Simulation summary

A tungsten-on-magnesium substitution in bridgmanite (MgSiO$_3$) (substitution level 1/8) was studied in DD-RSH-CAM, where its calculated widest DOS gap near the Fermi level E$_F$ equals 5.688 eV, its calculated HOMO-LUMO energy gap ΔE$_{HL}$ equals 5.688 eV, its total magnetic moment per cell equals 2 μB and its highest spin magnetic moment among all atomic sites equals 1.161 μB. Experimentally, undoped MgSiO3 (enstatite, Pbca) has a band gap of 8.8 eV (300 K, normal-incidence specular reflectance).

Within evGW0@PBEsol, Ni substituting for Ti in cubic SrTiO3 (Pm-3m) (25% Ni) is found to have a calculated widest DOS gap near the Fermi level E$_F$ of 2.252 eV and a calculated HOMO-LUMO energy gap ΔE$_{HL}$ of 2.252 eV. As measured, undoped SrTiO3 (perovskite, Pm-3m) has a band gap of 3.3 eV.

Within optB88-vdW, Ta$_3$Mo (P4/nmm) is found to have an electronic DOS in a window of about ±0.4 eV centered on the Fermi energy of 1.103 states/eV per atom.

Within LDA, the (11-20) surface of Zr2Nb2C3 (R-3m) (4.8 Å film) is found to have an electron work function of 3.34 eV.

Within r2SCAN, a sulfur-on-arsenic substitution (site 2 of 2) in ordered InAs$_{0.75}$Sb$_{0.25}$ (Pmm2) (substitution level 1/12) is found to have a cell length a of 4.413 Å, a lattice parameter b of 8.807 Å, a lattice parameter c of 6.222 Å, a doped-site bond distance d$_{avg}$, averaged over the 4 nearest neighbours of 2.681 Å and a lattice volume change on a per-atom basis of 0.241 %.

Within HSE06, the (010) facet of Cs$_2$AgVS$_4$ (Fddd) (10.5 Å thick) is found to have a VBM depth below vacuum of 5.00 eV.

Within PBEsol, the (11$\bar{2}$0) facet of Li$_3$AcBi$_2$ (P$\bar{3}$m1) (4.8 Å thick) is found to have a VBM depth below vacuum of 3.71 eV.

Within r2SCAN, a selenium-on-boron substitution in Sc$_3$TlB (R$\bar{3}$m) (substitution level 1/7) is found to have a substitution energy E$_{sub}$ of -2.71 eV.

Within optPBE-vdW, the (100) facet of ScRuNiSi$_2$ (I$\bar{4}$m2) (9.6 Å thick) is found to have an electronic DOS in a window of about ±0.2 eV centered on the Fermi energy of 0.556 states/eV per atom.

The (11$\bar{2}$0) facet of YZrP$_2$ (R$\bar{3}$m) (13.3 Å thick) was studied in LDA, where its electronic DOS in a window of about ±0.2 eV centered on the Fermi energy equals 0.467 states/eV per atom.

Within PBEsol, a neutral zinc antisite on the gallium site (5-fold site) in Sr$_2$Zn$_4$Ga$_3$Ge (C222) (30-atom cell, chemical potentials of the pure elements) is found to have an E$_{form}$ of 0.49 eV.

Within HISS, the (11$\bar{2}$0) facet of YbZn$_2$As$_2$ (P$\bar{3}$m1) (6.2 Å thick) is found to have a VBM depth below vacuum of 4.54 eV.